Calculated properties

| formula | symmetry | system | functional | remark | result | experiment |
|---|---|---|---|---|---|---|
| Mg2RuSc2 | I4/mmm | - | DFT (r2SCAN) | - | electronic DOS in a window of about ±0.2 eV centered on the Fermi energy 0.435 states/eV per atom | - |
| ZnNiPdCa2 | Imm2 | at p = 5 GPa | DFT (PBEsol) | - | electronic DOS in a window of about ±0.2 eV centered on the Fermi energy 0.455 states/eV per atom | - |
| tetragonal platinum(II) sulfide | - | -1.6% biaxial strain parallel to (110) | hybrid DFT (HSE06) | without LO-TO splitting | highest phonon wavenumber at q = 0 (without LO–TO splitting) 494 cm^-1 | - |
| AuWHf2 | Cmmm | - | HISS | - | electronic DOS in a window of about ±0.4 eV centered on the Fermi energy 0.589 states/eV per atom | - |
| AgAuCaBa | Amm2 | - | PET-OMAD-S (machine-learned potential) | - | incompressibility 34 GPa | - |
| pyrite-type platinum diantimonide | - | - | DFT-LDA | - | mean atomic volume 22.5 Å³/atom | volume 22.28 Å³/atom (diffraction) |
| AlYO2S | P4mm | - | HISS | - | softest optical mode frequency at q = 0 (negative if unstable) 212.9 cm^-1 | - |
| ZnV6Sb | Pm-3 | - | DFT-LDA | - | electronic DOS in a window of about ±0.2 eV centered on the Fermi energy 1.775 states/eV per atom | - |
| TiNb | Imma | - | hybrid DFT (HSE06) | - | mean atomic volume 17.4 Å³/atom | - |
| Bi3AlGa2 | Pmm2 | - | DFT (PBEsol) | - | mean atomic volume 31.9 Å³/atom | - |
| LaSi2Al2 | I4/mmm | - | SCAN | - | electronic DOS in a window of about ±0.2 eV centered on the Fermi energy 0.477 states/eV per atom | - |
| Mo4Pt3Rh | Cmm2 | - | PET-OMat-S (machine-learned potential) | - | mean atomic volume 15.2 Å³/atom | - |
| AlB2-type chromium diboride | P6/mmm | - | r²SCAN+rVV10 | - | electronic DOS in a window of about ±0.4 eV centered on the Fermi energy 0.400 states/eV per atom; spin polarization near the Fermi level 63.29 %; maximum spin magnetic moment on a single atom 2.058 μB | ordered moment 0.5 μB (hexagonal C32 (AlB2-type), single crystal, for Cr, neutron scattering) |
| AlNi2W | P4/mmm | - | MACE-MPA-0 (machine-learned potential) | - | incompressibility 232 GPa | - |
| Pb2SnSTe2 | P3m1 | -1.6% biaxial strain in the (0001) plane | PET-OMat-S (machine-learned potential) | - | mean atomic volume 31.4 Å³/atom | - |
| BiAgNa2 | Cmcm | - | DSH | - | computed minimum direct band gap 0.933 eV | - |
| CuSrH4 | I4/mcm | - | hybrid DFT (HSE06) | - | formation enthalpy -0.03 eV per atom | - |
| Rb2LuBiS4 | P2/m | at 4 GPa | DSH | - | computed bandgap 3.26 eV | - |
| RuV2TiN4 | P-3m1 | - | DFT (r2SCAN) | - | mean atomic volume 9.1 Å³/atom | - |
| MgScCuP2 | P3m1 | - | DFT (PBEsol) | - | mean atomic volume 17.1 Å³/atom | - |
| SrZrRhAl | F-43m | - | PET-OMat-S (machine-learned potential) | - | softest optical mode frequency at q = 0 (negative if unstable) 109.3 cm^-1 | - |
| Pd2W | Immm | - | DFT (r2SCAN) | - | volumetric mass density 14.81 g cm⁻³; nearest-neighbor distance averaged over all atoms 2.723 Å; a 2.753 Å; unit-cell edge length b 3.938 Å; lattice parameter c 8.206 Å; mean W-site bond distance (CN = 12) 2.756 Å | - |
| SnBa2S3 | P-3m1 | - | hybrid DFT (HSE06) | - | computed minimum direct band gap 2.351 eV | - |
| Sn2GeSi2 | R-3m | +0.8% biaxial strain in the (0001) plane | DFT (PBEsol) | - | computed bandgap 0.00 eV | - |